Computed values

| formula | space group | theory | result | expt. |
|---|---|---|---|---|
| Mn1 O2 | Pa-3 | DFT (r2SCAN) | volume 8.5 Å³ per atom | Mn1 O2 (P42/mnm): volume 9.25 Å³/atom (diffraction) |
| Rh2AsSe3 | P21 | r²SCAN+rVV10 | energy of formation -0.57 eV per atom | - |
| Bi1 Br1 Hg3 Te4 | P6_3mc | r²SCAN+D4 | density 7.70 g/cm³; energy above competing phases 47 meV/atom | - |
| Zn3GaAlSe6 | R3 | r²SCANh | net moment 0.00 μB per atom | - |